Relaxed structures from a DFT study of interstitial F in Nb2O5 (C2/c)

They can include metastable forms and reference structures, such as a clean host or a free molecule. Learned potentials proposed many of the starting structures, and made any amorphous part.

A periodic cell (FNb20O50, charge +3, net moment 2 μB), relaxed in HSE06 with forces of up to 0.62 eV/Å left:
71
Lattice="6.3972 -7.3394 0.0298 -7.8231 -2.4465 5.3619 -4.9713 -7.3394 -5.4214" pbc="T T T"
Nb -3.613 -11.121 -4.163
O -5.327 -6.855 -4.165
Nb -0.705 -13.475 -4.137
Nb -3.566 -6.228 -4.106
O -1.633 -10.095 -3.556
O -1.685 -15.035 -3.407
O -4.152 -9.608 -2.89
O 2.206 -12.052 -2.815
O -0.693 -12.525 -2.624
O -7.103 -10.082 -2.641
O -0.698 -7.672 -2.597
O -3.119 -11.889 -2.082
O 3.181 -9.522 -2.05
O -3.2 -7.094 -2.049
Nb -1.396 -10.745 -1.859
Nb -7.751 -8.48 -1.518
O -5.969 -7.924 -1.456
Nb -4.116 -13.415 -1.375
Nb 2.245 -11.005 -1.378
O 0.379 -10.419 -1.392
Nb -4.186 -8.612 -1.41
O 0.367 -5.532 -1.383
O -5.935 -12.775 -1.346
Nb -1.433 -6.181 -1.343
Nb 2.138 -6.223 -1.312
O -8.759 -11.88 -0.755
O -2.325 -14.304 -0.7
O -2.335 -9.526 -0.742
O 3.986 -7.062 -0.697
O -2.48 -4.642 -0.718
O -4.85 -10.1 -0.184
O 1.477 -2.755 -0.178
O -4.842 -14.943 -0.127
O 1.491 -7.678 -0.145
F -4.943 -5.226 -0.11
O -7.82 -14.42 0.055
O -1.162 -11.985 0.085
O -7.759 -9.419 0.073
O -1.451 -7.128 0.148
O -1.452 -2.249 0.077
O -10.3 -10.145 0.588
O 2.462 -5.271 0.645
O -3.955 -2.858 0.649
O -3.761 -12.591 0.652
O -3.932 -7.727 0.662
O -0.821 -11.305 1.005
Nb -8.392 -10.867 1.145
O -6.671 -11.695 1.253
Nb -4.879 -11.067 1.307
O -6.711 -6.801 1.294
O -0.381 -4.426 1.255
Nb -2.191 -3.749 1.31
O -0.302 -9.117 1.414
Nb -2.139 -8.592 1.37
Nb 1.503 -8.635 1.385
Nb -8.637 -6.378 1.364
Nb -4.932 -6.357 1.558
O -3.102 -10.167 1.991
O -9.546 -7.822 2.016
O -3.125 -5.294 2.009
O -5.604 -9.584 2.516
O 0.847 -7.061 2.585
O -5.557 -4.675 2.56
O -2.157 -7.616 2.844
O -8.572 -5.286 2.767
O -4.671 -7.061 3.325
O -4.598 -2.117 3.345
Nb -2.801 -11.016 4.017
Nb -2.73 -6.038 4.029
Nb -5.598 -3.649 4.025
O -7.415 -3.055 3.971

A periodic cell (FNb20O50, charge +2, net moment 1 μB), relaxed in HSE06 with forces of up to 0.48 eV/Å left:
71
Lattice="6.3972 -7.3394 0.0298 -7.8231 -2.4465 5.3619 -4.9713 -7.3394 -5.4214" pbc="T T T"
Nb -0.725 -13.405 -4.026
Nb -3.57 -11.017 -4.02
O -5.354 -6.75 -4.032
Nb -3.555 -6.116 -4.002
O -1.761 -10.107 -3.358
O -1.754 -14.934 -3.292
O 2.126 -11.938 -2.787
O -7.012 -9.828 -2.801
O -4.25 -9.508 -2.772
O -0.751 -12.45 -2.528
O -0.74 -7.659 -2.513
O -3.258 -11.869 -1.983
O 3.121 -9.422 -1.959
O -3.259 -6.989 -2.001
O -7.01 -10.348 -1.615
Nb -7.862 -8.365 -1.462
Nb -1.353 -6.212 -1.425
Nb -4.273 -13.405 -1.312
O -6.054 -12.802 -1.329
Nb -1.512 -10.977 -1.294
Nb 2.038 -10.906 -1.335
O 0.287 -10.274 -1.348
Nb -4.219 -8.497 -1.304
O -6.083 -7.872 -1.287
Nb 2.169 -6.045 -1.288
O 0.364 -5.423 -1.311
O -2.477 -9.406 -0.651
O -2.43 -4.556 -0.743
O -2.425 -14.292 -0.646
O -8.852 -11.837 -0.65
O 3.938 -6.957 -0.606
O -4.919 -14.928 -0.098
O -4.93 -10.004 -0.074
O 1.459 -7.571 -0.052
O -4.93 -5.09 -0.098
O 1.445 -2.676 -0.064
O -7.874 -14.353 0.138
O -1.463 -2.16 0.131
O -1.48 -11.918 0.194
O -1.474 -7.032 0.153
F -7.97 -9.267 0.354
O -3.967 -12.543 0.72
O -10.352 -10.102 0.691
O -3.968 -7.617 0.721
O -3.936 -2.761 0.682
O 2.421 -5.175 0.751
Nb -2.192 -3.901 0.986
O -6.803 -11.596 1.292
Nb -8.629 -11.104 1.307
Nb -4.975 -11.01 1.39
O -0.37 -9.193 1.382
Nb -2.183 -8.556 1.379
Nb 1.415 -8.583 1.4
O -6.78 -6.728 1.352
Nb -8.605 -6.115 1.382
Nb -5.014 -6.114 1.373
O -0.417 -4.327 1.377
O -9.573 -7.658 2.032
O -3.172 -10.079 2.05
O -3.135 -5.146 2.05
O -5.664 -9.497 2.609
O 0.738 -7.082 2.649
O -5.648 -4.594 2.614
O -8.588 -5.12 2.845
O -2.189 -7.558 2.855
O -4.667 -6.955 3.395
O -4.578 -2.109 3.415
Nb -2.883 -10.922 4.068
O -1.076 -10.294 4.089
Nb -2.884 -6.061 4.053
Nb -5.69 -3.588 4.082

A periodic cell (FNb20O50, charge +1), relaxed in HSE06 with forces of up to 0.36 eV/Å left:
71
Lattice="6.3972 -7.3394 0.0298 -7.8231 -2.4465 5.3619 -4.9713 -7.3394 -5.4214" pbc="T T T"
Nb -0.682 -13.521 -4.121
Nb -3.485 -11.077 -4.076
O -5.276 -6.836 -4.118
Nb -3.508 -6.189 -4.086
O -1.694 -15.048 -3.424
O -1.683 -10.124 -3.365
O -4.195 -9.552 -2.866
O 2.248 -12.019 -2.809
O -0.689 -12.485 -2.699
O -7.099 -10.081 -2.651
O -0.683 -7.613 -2.606
O -3.181 -7.016 -2.066
O -3.161 -11.912 -2.031
O 3.192 -9.483 -2.04
Nb -4.137 -13.477 -1.387
O -5.945 -12.787 -1.358
Nb -1.388 -10.963 -1.436
Nb 2.25 -10.958 -1.374
O 0.419 -10.404 -1.436
Nb -7.758 -8.578 -1.427
Nb -4.176 -8.547 -1.404
O -5.988 -7.909 -1.393
Nb -1.409 -6.12 -1.377
Nb 2.157 -6.184 -1.301
O 0.397 -5.488 -1.347
O -2.45 -14.468 -0.738
O -8.786 -11.933 -0.742
O -2.42 -9.402 -0.736
O 3.994 -7.042 -0.699
O -2.433 -4.596 -0.708
O -1.153 -12.51 -0.238
O -4.889 -10.065 -0.167
O 1.501 -7.673 -0.154
O -4.907 -14.938 -0.142
F -4.901 -5.215 -0.128
O 1.521 -2.739 -0.118
O -7.795 -14.458 0.026
O -7.782 -9.568 0.059
O -1.425 -7.087 0.105
O -1.442 -2.213 0.092
O -1.209 -11.304 0.502
O -3.787 -12.548 0.647
O -10.285 -10.137 0.616
O -3.939 -2.847 0.63
O -3.932 -7.682 0.662
O 2.481 -5.262 0.654
O -6.688 -11.698 1.296
Nb -8.489 -11.05 1.278
Nb -4.906 -11.035 1.31
Nb -2.107 -8.629 1.31
Nb -8.565 -6.184 1.313
O -0.309 -4.368 1.321
Nb -2.112 -3.755 1.302
O -0.297 -9.168 1.383
Nb 1.522 -8.643 1.369
O -6.68 -6.852 1.38
Nb -4.934 -6.325 1.542
O -9.479 -7.69 1.942
O -3.131 -10.122 2.016
O -3.112 -5.256 1.999
O -5.617 -9.555 2.534
O 0.802 -7.072 2.539
O -5.605 -4.653 2.535
O -2.138 -7.598 2.771
O -8.542 -5.228 2.819
O -4.637 -7.038 3.329
O -4.616 -2.153 3.323
Nb -2.779 -10.997 4.012
Nb -2.735 -6.078 4.01
Nb -5.586 -3.666 4.02
O -7.4 -3.034 4.014

A periodic cell (FNb20O50, net moment 1 μB), relaxed in HSE06 with forces of up to 0.19 eV/Å left:
71
Lattice="6.3972 -7.3394 0.0298 -7.8231 -2.4465 5.3619 -4.9713 -7.3394 -5.4214" pbc="T T T"
Nb -0.745 -13.509 -4.06
Nb -3.533 -11.036 -4.083
O -5.334 -6.789 -4.112
Nb -3.563 -6.12 -4.073
O -1.756 -15.012 -3.38
O -1.711 -10.137 -3.401
O -4.173 -9.537 -2.873
O 2.171 -11.965 -2.814
O -0.743 -12.517 -2.585
O -7.18 -10.027 -2.632
O -0.748 -7.575 -2.606
O -3.248 -11.891 -2.054
O 3.094 -9.424 -1.999
O -3.24 -6.996 -2.048
O -5.995 -7.953 -1.612
Nb -4.28 -13.399 -1.419
O -6.078 -12.757 -1.38
Nb -1.45 -10.975 -1.389
O 0.343 -10.352 -1.356
Nb -4.232 -8.518 -1.404
Nb -1.441 -6.074 -1.377
Nb 2.16 -10.944 -1.346
Nb -7.836 -8.467 -1.348
Nb 2.174 -6.086 -1.328
O 0.351 -5.483 -1.291
O -2.606 -14.323 -0.766
O -8.86 -11.923 -0.701
O -2.435 -9.469 -0.703
O 3.946 -7.01 -0.686
O -2.468 -4.557 -0.715
O -5 -14.925 -0.159
O -4.951 -10.034 -0.165
O 1.469 -7.611 -0.116
O -4.986 -5.171 -0.144
O 1.456 -2.7 -0.134
O -7.894 -9.651 -0.025
O -7.828 -14.414 0.129
O -1.446 -12.015 0.075
O -1.485 -7.077 0.098
O -1.465 -2.166 0.099
F -7.095 -7.409 0.424
O -10.355 -10.1 0.648
O -3.986 -7.663 0.647
O -3.956 -12.547 0.658
O 2.46 -5.23 0.695
O -3.968 -2.783 0.654
Nb -8.581 -6.143 1.233
O -6.751 -11.667 1.326
Nb -8.549 -11.058 1.3
Nb -4.958 -11.014 1.315
O -0.366 -9.233 1.343
Nb -2.154 -8.582 1.32
O -0.365 -4.32 1.332
Nb -2.137 -3.629 1.302
Nb 1.431 -8.59 1.369
Nb -4.808 -6.067 1.361
O -9.54 -7.646 1.937
O -3.182 -10.088 1.988
O -6.706 -6.296 2.039
O -3.156 -5.229 1.969
O -5.668 -9.487 2.53
O 0.683 -7.046 2.52
O -5.522 -4.492 2.575
O -8.705 -5.108 2.735
O -2.163 -7.588 2.792
O -4.607 -7.022 3.41
O -4.665 -2.034 3.378
Nb -2.846 -10.972 3.981
O -1.07 -10.33 4.033
Nb -2.881 -6.098 4.076
Nb -5.635 -3.558 4.074

A periodic cell (FNb20O50, charge -1), relaxed in HSE06 with forces of up to 0.15 eV/Å left:
71
Lattice="6.3972 -7.3394 0.0298 -7.8231 -2.4465 5.3619 -4.9713 -7.3394 -5.4214" pbc="T T T"
Nb -0.733 -13.491 -4.079
Nb -3.545 -11.035 -4.091
O -5.328 -6.772 -4.112
Nb -3.548 -6.109 -4.059
O -1.752 -14.995 -3.374
O -1.662 -10.138 -3.415
O -4.068 -9.562 -2.891
O 2.172 -11.975 -2.784
O -0.727 -12.525 -2.582
O -7.232 -10.077 -2.606
O -0.75 -7.58 -2.59
O -3.227 -11.898 -2.048
O 3.084 -9.433 -1.984
O -3.238 -6.996 -2.041
O -5.928 -8.116 -1.795
Nb -4.27 -13.393 -1.374
O -6.083 -12.752 -1.389
Nb -1.458 -10.99 -1.378
Nb -4.206 -8.546 -1.403
Nb -7.811 -8.427 -1.367
Nb -1.449 -6.08 -1.365
Nb 2.145 -10.959 -1.309
O 0.338 -10.36 -1.341
Nb 2.17 -6.084 -1.323
O 0.335 -5.504 -1.228
O -2.669 -14.339 -0.681
O -8.84 -11.861 -0.712
O -2.409 -9.475 -0.692
O 3.935 -7.012 -0.681
O -2.468 -4.564 -0.699
O -4.94 -10.026 -0.17
O -5.041 -14.915 -0.137
O 1.468 -7.615 -0.093
F -6.918 -7.042 -0.127
O -4.989 -5.131 -0.085
O 1.478 -2.708 -0.15
O -7.843 -9.506 0.037
O -7.856 -14.395 0.103
O -1.478 -11.983 0.117
O -1.513 -7.082 0.117
O -1.481 -2.19 0.103
O -4.028 -12.529 0.638
O -10.344 -10.08 0.644
O -4.02 -7.666 0.654
O 2.462 -5.231 0.71
O -3.968 -2.776 0.676
O -6.763 -11.644 1.312
Nb -8.553 -11.046 1.299
Nb -4.941 -11.039 1.304
Nb -2.167 -8.576 1.337
Nb -8.419 -6.206 1.27
O -0.374 -4.307 1.346
Nb -2.193 -3.697 1.342
O -0.373 -9.22 1.363
Nb 1.428 -8.581 1.397
Nb -4.973 -6.139 1.385
O -3.204 -10.078 1.991
O -9.509 -7.651 1.953
O -6.738 -6.58 2.03
O -3.181 -5.259 1.992
O -5.691 -9.483 2.554
O 0.693 -7.043 2.556
O -5.544 -4.474 2.552
O -8.702 -5.085 2.697
O -2.164 -7.591 2.81
O -4.611 -7.005 3.407
O -4.662 -2.011 3.406
Nb -2.862 -11.015 3.991
O -1.081 -10.343 4.042
Nb -2.887 -6.061 4.046
Nb -5.646 -3.557 4.052

A periodic cell (FNb20O50, net moment 1 μB), relaxed in HSE06:
71
Lattice="6.3972 -7.3394 0.0298 -7.8231 -2.4465 5.3619 -4.9713 -7.3394 -5.4214" pbc="T T T"
Nb -0.744 -13.507 -4.059
Nb -3.536 -11.035 -4.08
O -5.334 -6.788 -4.115
Nb -3.563 -6.12 -4.076
O -1.757 -15.012 -3.375
O -1.698 -10.137 -3.404
O -4.156 -9.546 -2.875
O 2.177 -11.97 -2.81
O -0.738 -12.522 -2.579
O -7.18 -10.032 -2.627
O -0.746 -7.575 -2.604
O -3.244 -11.895 -2.053
O 3.099 -9.426 -1.998
O -3.235 -6.999 -2.045
O -5.982 -7.966 -1.635
Nb -4.277 -13.401 -1.424
O -6.079 -12.757 -1.38
Nb -1.442 -10.976 -1.389
O 0.35 -10.354 -1.354
Nb -4.231 -8.522 -1.402
Nb -1.444 -6.082 -1.375
Nb 2.165 -10.947 -1.343
Nb -7.833 -8.462 -1.347
Nb 2.169 -6.084 -1.321
O 0.351 -5.488 -1.279
O -2.622 -14.328 -0.767
O -8.861 -11.918 -0.706
O -2.427 -9.473 -0.7
O 3.951 -7.011 -0.682
O -2.466 -4.56 -0.713
O -5.007 -14.922 -0.157
O -4.947 -10.031 -0.162
O 1.478 -7.617 -0.116
O -4.984 -5.172 -0.14
O 1.459 -2.706 -0.137
O -7.889 -9.635 -0.018
O -7.829 -14.41 0.133
O -1.441 -12.013 0.077
O -1.486 -7.08 0.103
O -1.465 -2.172 0.101
F -7.069 -7.355 0.359
O -10.354 -10.1 0.644
O -3.984 -7.666 0.646
O -3.954 -12.543 0.663
O 2.464 -5.232 0.699
O -3.965 -2.788 0.657
Nb -8.585 -6.135 1.236
O -6.75 -11.662 1.324
Nb -8.55 -11.055 1.299
Nb -4.958 -11.012 1.321
O -0.362 -9.237 1.349
Nb -2.147 -8.587 1.323
O -0.363 -4.325 1.335
Nb -2.138 -3.632 1.308
Nb 1.435 -8.592 1.373
Nb -4.812 -6.074 1.36
O -9.531 -7.645 1.933
O -3.18 -10.091 1.995
O -3.159 -5.231 1.973
O -6.706 -6.332 2.052
O -5.666 -9.486 2.534
O 0.679 -7.044 2.514
O -5.545 -4.505 2.567
O -8.698 -5.106 2.733
O -2.162 -7.591 2.794
O -4.604 -7.024 3.414
O -4.663 -2.039 3.379
Nb -2.846 -10.969 3.987
O -1.068 -10.336 4.039
Nb -2.879 -6.099 4.074
Nb -5.634 -3.567 4.071

A periodic cell (FNb20O50, charge +3), relaxed in HSE06 with forces of up to 0.38 eV/Å left:
71
Lattice="6.3972 -7.3394 0.0298 -7.8231 -2.4465 5.3619 -4.9713 -7.3394 -5.4214" pbc="T T T"
O 1.008 -14.142 -4.108
Nb -0.788 -13.471 -4.081
Nb -3.645 -6.165 -4.114
Nb -3.687 -10.904 -4.006
O -1.779 -14.967 -3.395
O -1.712 -9.997 -3.377
O 2.184 -11.988 -2.82
O -4.261 -9.436 -2.834
O -0.671 -7.303 -2.792
O -0.791 -12.436 -2.641
O -7.177 -9.982 -2.611
O 0.48 -7.908 -2.312
O -3.263 -11.837 -2.072
O 3.076 -9.419 -2.055
O -3.171 -6.95 -2.067
Nb -1.487 -10.87 -1.467
Nb -4.256 -13.392 -1.389
O -6.064 -12.763 -1.434
Nb 2.104 -10.951 -1.371
O 0.311 -10.327 -1.398
Nb -7.889 -8.46 -1.42
O -6.069 -7.802 -1.411
Nb -4.313 -8.428 -1.326
Nb -1.553 -6.015 -1.275
O 0.294 -5.363 -1.317
Nb 2.061 -5.877 -1.123
O -2.472 -14.269 -0.689
O -8.875 -11.862 -0.722
O -2.451 -9.383 -0.716
O 3.833 -6.965 -0.7
O -2.494 -4.502 -0.693
O -4.959 -9.96 -0.162
O -4.982 -5.112 -0.164
O -4.975 -14.896 -0.148
O 1.411 -2.626 -0.094
O -7.912 -14.404 0.031
O -7.853 -9.477 0.033
O 1.405 -7.53 -0.034
O -1.448 -11.846 0.105
O -1.54 -2.129 0.098
O -1.471 -7.018 0.153
O -3.989 -12.509 0.597
O -10.374 -10.062 0.599
O -3.971 -7.606 0.618
O -4.005 -2.757 0.645
O 2.366 -5.156 0.668
Nb -8.515 -11.147 1.023
O -6.747 -11.763 1.057
Nb -8.444 -5.927 1.17
Nb -4.969 -11.057 1.254
O -0.439 -9.228 1.336
Nb -2.212 -8.604 1.302
O -6.773 -6.753 1.301
Nb -4.977 -6.07 1.328
O -0.431 -4.266 1.318
Nb -2.256 -3.618 1.34
Nb 1.372 -8.586 1.379
F -9.556 -7.565 1.918
O -3.355 -10.016 2
O -3.214 -5.188 2.01
O -6.174 -9.655 2.61
O 0.699 -7.064 2.582
O -5.703 -4.606 2.571
O -8.641 -5.066 2.714
O -2.213 -7.586 2.787
O -4.746 -7.041 3.319
O -4.712 -2.07 3.363
Nb -2.986 -10.934 4.014
O -1.171 -10.282 3.991
Nb -2.825 -6.122 3.951
Nb -5.795 -3.554 4.015

A periodic cell (FNb20O50, charge +4, net moment 1 μB), relaxed in DD-RSH-CAM with forces of up to 0.68 eV/Å left:
71
Lattice="6.3972 -7.3394 0.0298 -7.8231 -2.4465 5.3619 -4.9713 -7.3394 -5.4214" pbc="T T T"
O -5.278 -6.712 -4.09
Nb -0.775 -13.612 -4.041
Nb -3.464 -10.991 -4.004
Nb -3.514 -6.262 -3.741
O -1.709 -15.013 -3.317
O -1.685 -10.079 -3.311
O -4.185 -9.545 -2.767
O 2.211 -11.943 -2.735
O -0.649 -12.5 -2.624
O -7.152 -10.094 -2.534
O -0.754 -7.543 -2.455
O -3.188 -11.928 -2.043
O 3.21 -9.431 -1.984
O -3.294 -7.011 -2.001
Nb -1.279 -11.109 -1.412
O -6.091 -7.929 -1.391
Nb -4.154 -13.355 -1.318
O -6.02 -12.731 -1.321
O 0.419 -10.349 -1.27
Nb -7.922 -8.586 -1.302
Nb -4.382 -8.581 -1.284
Nb -1.307 -6.005 -1.26
Nb 2.275 -6.023 -1.298
Nb 2.215 -10.99 -1.243
O 0.452 -5.412 -1.231
O -2.365 -9.496 -0.651
O -2.478 -14.353 -0.63
O -8.778 -11.818 -0.595
O 3.948 -7.037 -0.61
O -2.379 -4.504 -0.632
O -7.511 -14.64 -0.375
O -4.9 -10.041 -0.073
O -4.871 -5.134 -0.069
F -4.881 -14.891 0.001
O 1.501 -7.517 -0.006
O 1.55 -2.664 -0.05
O -1.433 -12.012 0.091
O -7.857 -9.484 0.202
O -1.453 -7.029 0.198
O -1.382 -2.082 0.172
O -3.934 -12.541 0.718
O -10.346 -10.071 0.717
O -3.917 -7.681 0.677
O 2.668 -5.146 0.704
O -3.904 -2.706 0.709
Nb -2.152 -8.751 1.02
O -6.744 -6.759 1.331
Nb -8.577 -6.158 1.334
Nb -2.032 -3.512 1.285
O -6.749 -11.614 1.399
Nb -4.978 -11.053 1.423
Nb -8.552 -10.971 1.438
O -0.384 -9.178 1.382
Nb 1.43 -8.561 1.393
Nb -4.987 -6.178 1.366
O -0.282 -4.256 1.363
O -3.018 -5.206 1.989
O -3.102 -10.043 2.063
O -9.528 -7.661 2.078
O -5.586 -9.489 2.624
O -5.514 -4.657 2.646
O 0.772 -7.091 2.702
O -8.554 -5.147 2.796
O -2.021 -7.554 3.007
O -4.522 -6.956 3.353
O -4.649 -2.106 3.434
Nb -2.854 -5.626 3.784
Nb -2.863 -11 3.975
O -1.056 -10.403 4.002
Nb -5.696 -3.625 4.082
O -1.968 -8.09 4.186

A periodic cell (FNb20O50, charge +3, net moment 2 μB), relaxed in DD-RSH-CAM with forces of up to 0.25 eV/Å left:
71
Lattice="6.3972 -7.3394 0.0298 -7.8231 -2.4465 5.3619 -4.9713 -7.3394 -5.4214" pbc="T T T"
Nb -0.708 -13.471 -4.152
Nb -3.614 -11.12 -4.154
O -5.326 -6.813 -4.173
Nb -3.56 -6.22 -4.099
O -1.62 -10.082 -3.535
O -1.684 -15.026 -3.398
O -4.137 -9.618 -2.874
O 2.212 -12.069 -2.79
O -0.709 -12.511 -2.655
O -7.116 -10.075 -2.66
O -0.711 -7.654 -2.621
O -3.117 -11.898 -2.088
O 3.18 -9.541 -2.061
O -3.2 -7.105 -2.059
Nb -1.395 -10.757 -1.864
Nb -7.752 -8.482 -1.53
O -5.968 -7.962 -1.455
Nb -4.106 -13.42 -1.357
Nb 2.247 -11.014 -1.374
O 0.377 -10.453 -1.394
Nb -4.176 -8.62 -1.407
Nb -1.439 -6.188 -1.354
O 0.363 -5.57 -1.375
O -5.933 -12.809 -1.342
Nb 2.135 -6.235 -1.303
O -2.332 -9.538 -0.752
O -2.322 -14.309 -0.696
O -8.759 -11.887 -0.747
O 3.986 -7.075 -0.693
O -2.484 -4.655 -0.71
O -4.826 -10.088 -0.164
O 1.497 -2.75 -0.151
O -4.824 -14.933 -0.103
O 1.507 -7.67 -0.119
F -4.937 -5.207 -0.084
O -7.84 -14.428 0.028
O -7.782 -9.428 0.046
O -1.15 -11.994 0.089
O -1.469 -7.142 0.123
O -1.467 -2.26 0.053
O -3.756 -12.583 0.65
O -10.304 -10.134 0.584
O 2.459 -5.265 0.635
O -3.955 -2.846 0.649
O -3.934 -7.708 0.664
O -0.81 -11.304 0.988
Nb -8.392 -10.857 1.137
O -6.668 -11.65 1.248
Nb -4.871 -11.055 1.318
O -6.712 -6.778 1.294
O -0.383 -4.389 1.253
Nb -2.202 -3.74 1.303
O -0.306 -9.095 1.409
Nb -2.143 -8.577 1.364
Nb 1.497 -8.63 1.403
Nb -8.639 -6.371 1.357
Nb -4.94 -6.355 1.568
O -3.097 -10.154 1.993
O -9.546 -7.802 2.024
O -3.127 -5.28 2.021
O -5.588 -9.597 2.536
O 0.859 -7.072 2.613
O -5.555 -4.687 2.582
O -8.572 -5.27 2.74
O -2.173 -7.6 2.822
O -4.688 -7.074 3.309
O -4.601 -2.132 3.333
Nb -2.804 -11.028 4.009
Nb -2.729 -6.039 4.018
Nb -5.597 -3.662 4.036
O -7.415 -3.093 3.978

A periodic cell (FNb20O50, charge +2, net moment 1 μB), relaxed in DD-RSH-CAM with forces of up to 0.72 eV/Å left:
71
Lattice="6.3972 -7.3394 0.0298 -7.8231 -2.4465 5.3619 -4.9713 -7.3394 -5.4214" pbc="T T T"
O 1.047 -14.044 -4.004
Nb -0.728 -13.395 -4.035
Nb -3.566 -11.011 -4.014
Nb -3.548 -6.107 -3.99
O -1.76 -10.094 -3.354
O -1.748 -14.926 -3.282
O 2.146 -11.949 -2.756
O -7.024 -9.821 -2.811
O -4.237 -9.519 -2.752
O -0.767 -12.439 -2.553
O -0.759 -7.646 -2.534
O -3.26 -11.88 -1.989
O 3.118 -9.432 -1.964
O -3.261 -7.006 -2.006
O -7.018 -10.356 -1.64
Nb -7.866 -8.366 -1.47
Nb -1.359 -6.214 -1.428
Nb -4.273 -13.409 -1.303
O -6.055 -12.834 -1.331
Nb -1.518 -10.982 -1.304
Nb 2.041 -10.911 -1.322
O 0.287 -10.312 -1.346
Nb -4.217 -8.507 -1.297
O -6.085 -7.907 -1.286
Nb 2.177 -6.055 -1.281
O 0.368 -5.469 -1.311
O -2.427 -4.564 -0.722
O -2.421 -14.302 -0.643
O -8.846 -11.843 -0.644
O -2.48 -9.418 -0.647
O 3.941 -6.967 -0.602
O -4.901 -14.916 -0.072
O -4.924 -10.001 -0.058
O -4.917 -5.083 -0.076
O 1.479 -7.564 -0.026
O 1.462 -2.667 -0.043
O -7.89 -14.36 0.115
O -1.489 -7.048 0.129
O -1.479 -2.165 0.106
O -1.499 -11.927 0.168
F -7.989 -9.285 0.321
O -3.969 -12.532 0.714
O -10.352 -10.092 0.687
O -3.973 -7.609 0.716
O 2.421 -5.164 0.745
O -3.94 -2.752 0.681
Nb -2.192 -3.89 0.993
O -6.805 -11.559 1.294
Nb -8.634 -11.096 1.302
Nb -4.975 -11.002 1.396
O -0.372 -9.156 1.383
Nb 1.415 -8.577 1.41
Nb -2.189 -8.549 1.37
O -6.782 -6.689 1.352
Nb -8.61 -6.105 1.373
Nb -5.012 -6.109 1.38
O -0.414 -4.295 1.364
O -9.569 -7.646 2.04
O -3.171 -10.069 2.053
O -3.131 -5.14 2.05
O -5.647 -9.507 2.629
O -5.626 -4.602 2.638
O 0.754 -7.09 2.673
O -2.205 -7.548 2.833
O -8.603 -5.11 2.822
O -4.668 -6.966 3.391
O -4.577 -2.115 3.414
Nb -2.889 -6.066 4.044
Nb -2.886 -10.928 4.058
O -1.074 -10.333 4.088
Nb -5.684 -3.595 4.092

A periodic cell (FNb20O50, charge +1), relaxed in DD-RSH-CAM with forces of up to 0.58 eV/Å left:
71
Lattice="6.3972 -7.3394 0.0298 -7.8231 -2.4465 5.3619 -4.9713 -7.3394 -5.4214" pbc="T T T"
Nb -0.687 -13.513 -4.126
Nb -3.484 -11.071 -4.069
O -5.277 -6.797 -4.12
Nb -3.506 -6.185 -4.078
O -1.693 -15.04 -3.422
O -1.678 -10.116 -3.361
O 2.264 -12.028 -2.79
O -4.18 -9.562 -2.847
O -0.706 -12.487 -2.71
O -7.117 -10.073 -2.675
O -0.7 -7.605 -2.63
O -3.183 -7.026 -2.072
O -3.158 -11.921 -2.032
O 3.192 -9.496 -2.045
Nb -4.127 -13.484 -1.377
O -5.942 -12.828 -1.358
Nb -1.39 -10.963 -1.447
Nb 2.255 -10.965 -1.369
O 0.422 -10.442 -1.437
Nb -7.761 -8.584 -1.436
Nb -4.169 -8.557 -1.397
O -5.988 -7.952 -1.396
Nb -1.415 -6.13 -1.384
Nb 2.159 -6.192 -1.292
O 0.395 -5.531 -1.348
O -2.438 -14.469 -0.735
O -8.782 -11.943 -0.74
O -2.425 -9.399 -0.736
O 3.995 -7.055 -0.692
O -2.435 -4.607 -0.704
O -1.169 -12.484 -0.23
O -4.883 -14.931 -0.12
O -4.871 -10.059 -0.143
O 1.517 -7.664 -0.131
F -4.887 -5.194 -0.1
O 1.539 -2.732 -0.095
O -7.813 -14.467 0.004
O -7.801 -9.577 0.034
O -1.441 -7.094 0.085
O -1.456 -2.224 0.068
O -1.245 -11.285 0.477
O -3.785 -12.545 0.647
O -10.288 -10.129 0.611
O 2.479 -5.253 0.649
O -3.939 -2.834 0.624
O -3.936 -7.671 0.657
O -6.687 -11.658 1.296
Nb -8.49 -11.043 1.269
Nb -4.9 -11.028 1.321
Nb -2.109 -8.624 1.301
Nb -8.569 -6.183 1.309
O -0.31 -4.332 1.32
Nb -2.116 -3.75 1.293
O -0.299 -9.138 1.376
Nb 1.522 -8.638 1.376
O -6.679 -6.818 1.38
Nb -4.932 -6.321 1.549
O -9.478 -7.681 1.948
O -3.129 -10.113 2.022
O -3.11 -5.247 2.004
O -5.601 -9.566 2.558
O 0.82 -7.083 2.564
O -5.591 -4.661 2.558
O -2.152 -7.592 2.749
O -8.552 -5.218 2.795
O -4.64 -7.048 3.319
O -4.619 -2.162 3.319
Nb -2.781 -11.003 4.005
Nb -2.733 -6.086 4.002
Nb -5.582 -3.673 4.028
O -7.399 -3.073 4.017
